{"compound": "CaGeHSc", "space_group": "P-6m2", "method": "DFT-PBEsol", "remark": "without LO-TO splitting", "highest Γ-point phonon frequency [cm-1]": 1086}
{"compound": "NbWMo2", "space_group": "Fm-3m", "method": "PET-OMAD-S (machine-learned potential)", "remark": "without LO-TO splitting", "highest Γ-point phonon frequency [cm-1]": 237}
{"compound": "WRuSi", "space_group": "F-43m", "method": "PET-OMat-S (machine-learned potential)", "remark": "without LO-TO splitting", "highest Γ-point phonon frequency [cm-1]": 301}
{"compound": "c-BN", "system": "under 4 GPa pressure", "method": "DFT-PBEsol", "remark": "without LO-TO splitting", "highest Γ-point phonon frequency [cm-1]": 1062, "measured": "BN (F-43m) at ambient pressure: highest zone-centre phonon = 1054 cm⁻¹"}
{"compound": "Ruddlesden-Popper O4Sr2Ti", "system": "-1% biaxial strain parallel to (001)", "method": "DFT-PBEsol", "remark": "without LO-TO splitting", "highest Γ-point phonon frequency [cm-1]": 580, "measured": "unstrained O4Sr2Ti (I4/mmm): highest zone-centre phonon = 578 cm⁻¹ (powder, Raman)"}
{"compound": "delta-NTi", "method": "DFT-PBEsol", "remark": "without LO-TO splitting", "highest Γ-point phonon frequency [cm-1]": 534}
{"compound": "MoSiC2", "space_group": "P63mc", "method": "DFT-PBEsol", "remark": "without LO-TO splitting", "highest Γ-point phonon frequency [cm-1]": 777}
{"compound": "CuAuSn", "space_group": "I4/mmm", "method": "DFT-PBEsol", "remark": "without LO-TO splitting", "highest Γ-point phonon frequency [cm-1]": 181}
{"compound": "intermetallic Cu2AgSn", "space_group": "P-6m2", "method": "DFT-PBEsol", "remark": "without LO-TO splitting", "highest Γ-point phonon frequency [cm-1]": 266}
{"compound": "GaYN2 (gallium yttrium nitride)", "space_group": "P-4m2", "method": "PET-OMAD-S (machine-learned potential)", "remark": "without LO-TO splitting", "highest Γ-point phonon frequency [cm-1]": 591}
{"compound": "NaCl-type AsSn", "method": "DFT-PBEsol", "remark": "without LO-TO splitting", "highest Γ-point phonon frequency [cm-1]": 97}
{"compound": "intermetallic IrHg2", "space_group": "P4/mmm", "method": "DFT (LDA)", "remark": "without LO-TO splitting", "highest Γ-point phonon frequency [cm-1]": 195}
{"compound": "AlB2-type B2Sc", "system": "-0.8% biaxial strain parallel to (10-10)", "method": "CHGNet 0.3.0 (machine-learned potential)", "remark": "without LO-TO splitting", "highest Γ-point phonon frequency [cm-1]": 573}
{"compound": "antifluorite GeMg2", "space_group": "Fm-3m", "system": "under 1.5 GPa pressure", "method": "DFT-PBEsol", "remark": "without LO-TO splitting", "highest Γ-point phonon frequency [cm-1]": 262}
{"compound": "wurtzite AlN", "method": "DFT-PBEsol", "remark": "without LO-TO splitting", "highest Γ-point phonon frequency [cm-1]": 716, "measured": "AlN (F-43m): highest zone-centre phonon = 646 cm⁻¹ (film, infrared spectroscopic ellipsometry)"}
{"compound": "ordered Ca0.25Ba0.75", "space_group": "Pm-3m", "method": "DFT-PBEsol", "remark": "without LO-TO splitting", "highest Γ-point phonon frequency [cm-1]": 111}
{"compound": "SrSi2 (strontium silicide)", "space_group": "P6/mmm", "method": "DFT-PBEsol", "remark": "without LO-TO splitting", "highest Γ-point phonon frequency [cm-1]": 417}
{"compound": "Ca3SbCl3", "space_group": "Pm-3m", "method": "PET-MAD-S 1.6 (machine-learned potential)", "remark": "without LO-TO splitting", "highest Γ-point phonon frequency [cm-1]": 260}
{"compound": "ZrVC2", "space_group": "P4/mmm", "method": "DFT-PBEsol", "remark": "without LO-TO splitting", "highest Γ-point phonon frequency [cm-1]": 736}
{"compound": "intermetallic W2Ta", "space_group": "I4/mmm", "method": "DFT-PBE", "remark": "without LO-TO splitting", "highest Γ-point phonon frequency [cm-1]": 206}
{"compound": "rock salt NSc", "method": "DFT-PBEsol", "remark": "without LO-TO splitting", "highest Γ-point phonon frequency [cm-1]": 305, "measured": "NSc (Fm-3m): highest zone-centre phonon = 340.7 cm⁻¹ (film, spectroscopic ellipsometry)"}
{"compound": "BGe2Sc2", "space_group": "I4/mmm", "method": "PET-OMAD-S (machine-learned potential)", "remark": "without LO-TO splitting", "highest Γ-point phonon frequency [cm-1]": 820}
{"compound": "TiWN (titanium tungsten nitride)", "space_group": "P4/nmm", "method": "DFT-PBEsol", "remark": "without LO-TO splitting", "highest Γ-point phonon frequency [cm-1]": 547}
{"compound": "ordered Hf0.5Zr0.5N", "space_group": "P-6m2", "method": "DFT-PBEsol", "remark": "without LO-TO splitting", "highest Γ-point phonon frequency [cm-1]": 653}
{"compound": "intermetallic AgCuRu", "space_group": "P3m1", "method": "DFT-PBEsol", "remark": "without LO-TO splitting", "highest Γ-point phonon frequency [cm-1]": 235}
{"compound": "BaPb2As2 (barium lead arsenide)", "space_group": "P-3m1", "method": "DFT-PBEsol", "remark": "without LO-TO splitting", "highest Γ-point phonon frequency [cm-1]": 132}
{"compound": "ZrV2C3 (zirconium vanadium carbide)", "space_group": "I4/mmm", "method": "DFT-PBEsol", "remark": "without LO-TO splitting", "highest Γ-point phonon frequency [cm-1]": 719}
{"compound": "intermetallic PtRh", "space_group": "P-3m1", "method": "DFT (r2SCAN)", "remark": "without LO-TO splitting", "highest Γ-point phonon frequency [cm-1]": 223}
{"compound": "L1₁-ordered CuPt", "system": "+1% biaxial strain parallel to (0001)", "method": "DFT-PBEsol", "remark": "without LO-TO splitting", "highest Γ-point phonon frequency [cm-1]": 248}
{"compound": "intermetallic Ag2InAu", "space_group": "P4/mmm", "method": "DFT-PBEsol", "remark": "without LO-TO splitting", "highest Γ-point phonon frequency [cm-1]": 154}
{"compound": "ordered Hg0.5Zn0.5Se", "space_group": "R3m", "method": "DFT-PBE", "remark": "without LO-TO splitting", "highest Γ-point phonon frequency [cm-1]": 197}
{"compound": "hcp Mg", "system": "+3% biaxial strain parallel to (10-10)", "method": "PET-OMAD-S (machine-learned potential)", "remark": "without LO-TO splitting", "highest Γ-point phonon frequency [cm-1]": 236, "measured": "unstrained Mg (hcp, P63/mmc): highest zone-centre phonon = 7.23 THz (290 K, Γ3+ mode, from force-constant fit to measured phonon data)"}